PBEsol run on Pd6NiBi [P4/mmm] finished: atomic volume = 15.2 Å³/atom
PET-OMat-S+D3(BJ) (machine-learned potential) run on triclinic C12H14Cl2N2O8 [P-1, #2] finished: atomic volume = 10.0 Å³/atom; vs measured: volume 10.17 Å³/atom (120 K, diffraction)
r2SCAN run on trigonal W3TiHf2C2 [P3m1, #156] finished: atomic volume = 14.9 Å³/atom
PBEsol run on trigonal Zn3Sn3Se5Te [P3m1, #156] finished: atomic volume = 29.3 Å³/atom